Computed values

Measurements on undoped BP (F-43m) find a band gap of 2.1 eV (indirect). Calculations on antimony substituting for boron in c-boron phosphide (1 in 27) with GGA-PBEsol yield a calculated widest band gap in the vicinity of the Fermi level of 0.800 eV and a calculated occupied-unoccupied gap of 0.000 eV. Calculations on a neutral missing cesium atom in monoclinic ordered Cs0.5K0.5InI2 (space group P2/m, no. 10) (32-atom cell) with HSE yield a calculated widest band gap in the vicinity of the Fermi level of 1.658 eV, a calculated occupied-unoccupied gap of 0.738 eV, a net spin magnetic moment per cell of 1 Bohr magnetons and a highest spin moment of any atom of 0.363 Bohr magnetons. With GGA-PBEsol, we obtain for CsKSe5 (space group Cm) a calculated widest band gap in the vicinity of the Fermi level of 0.728 eV and a calculated occupied-unoccupied gap of 0.728 eV. With MS2, we obtain for rhombohedral LiF2H (space group R-3m, no. 166) a calculated widest band gap in the vicinity of the Fermi level of 8.821 eV and a calculated occupied-unoccupied gap of 8.821 eV. With HSE06+D3(BJ), we obtain for a neutral missing tellurium atom (site 2 of 4) in triclinic InSbSTe2 (space group P1, no. 1) (30-atom cell) a calculated widest band gap in the vicinity of the Fermi level of 0.756 eV and a calculated occupied-unoccupied gap of 0.756 eV. With revM06, we obtain for iron substituting for selenium (site 2 of 2) in β-selenium dioxide (1 in 8) a calculated widest band gap in the vicinity of the Fermi level of 3.893 eV, a calculated occupied-unoccupied gap of 3.893 eV, a net spin magnetic moment per cell of 4 Bohr magnetons and a highest spin moment of any atom of 3.634 Bohr magnetons. Calculations on orthorhombic Zn2GaNO2 (space group Cmc21, no. 36) with GW (G0W0@r2SCAN) yield a calculated widest band gap in the vicinity of the Fermi level of 2.102 eV and a calculated occupied-unoccupied gap of 2.102 eV. Calculations on trigonal MgHgZn4Te6 (space group P3m1, no. 156) with HSE yield a calculated widest band gap in the vicinity of the Fermi level of 1.390 eV and a calculated occupied-unoccupied gap of 1.390 eV. With HSE, we obtain for arsenic substituting for selenium (site 2 of 3) in trigonal ordered CsLaS0.5Se1.5 (space group P3m1, no. 156) (8.33% As) a calculated widest band gap in the vicinity of the Fermi level of 1.460 eV, a net spin magnetic moment per cell of 1 Bohr magnetons and a highest spin moment of any atom of 0.336 Bohr magnetons. Calculations on chlorine substituting for sulfur (site 3 of 4) in monoclinic CsIn5S8 (space group C2/m, no. 12) (6.25% Cl) with HSE yield a calculated widest band gap in the vicinity of the Fermi level of 2.058 eV and a calculated occupied-unoccupied gap of 0.000 eV. As measured, CdTe (P63mc) has a band gap of 1.47 eV (film, UV-Vis absorption). With PBEsol0, we obtain for Se substituting for Cd in wurtzite CdTe (space group P63mc) (1 in 18) a calculated widest band gap in the vicinity of the Fermi level of 2.245 eV and a calculated occupied-unoccupied gap of 2.245 eV. Calculations on tetragonal ordered Cd0.8Zn0.2S (space group I-4, no. 82) with HSE yield a calculated widest band gap in the vicinity of the Fermi level of 2.311 eV and a calculated occupied-unoccupied gap of 2.311 eV. As measured, Pb3O4 (red lead, P42/mbc) has a band gap of 2.14 eV. Calculations on orthorhombic Pb3O4 (lead(II,IV) oxide) (space group Pbam, no. 55) with HSE yield a calculated widest band gap in the vicinity of the Fermi level of 1.900 eV and a calculated occupied-unoccupied gap of 1.900 eV. With EV93, we obtain for silicon substituting for arsenic (site 1 of 2) in tetragonal ordered In0.4Al0.6P0.2As0.8 (space group I-4m2, no. 119) (1 in 12) a calculated widest band gap in the vicinity of the Fermi level of 1.363 eV and a calculated occupied-unoccupied gap of 0.000 eV. Experimentally, BaTiO3 (P4mm) has a band gap of 3.3 eV (n-type). With r²SCAN, we obtain for cesium substituting for barium in rhombohedral BTO (1 in 7) a calculated widest band gap in the vicinity of the Fermi level of 2.990 eV and a calculated occupied-unoccupied gap of 0.000 eV. With DD-r2SCANH, we obtain for chlorine substituting for sulfur (site 1 of 3) in orthorhombic Li3PS4 (lithium thiophosphate) (space group Pmn21, no. 31) (1 in 16) a calculated widest band gap in the vicinity of the Fermi level of 3.014 eV, a calculated occupied-unoccupied gap of 3.014 eV, a net spin magnetic moment per cell of 1 Bohr magnetons and a highest spin moment of any atom of 0.299 Bohr magnetons.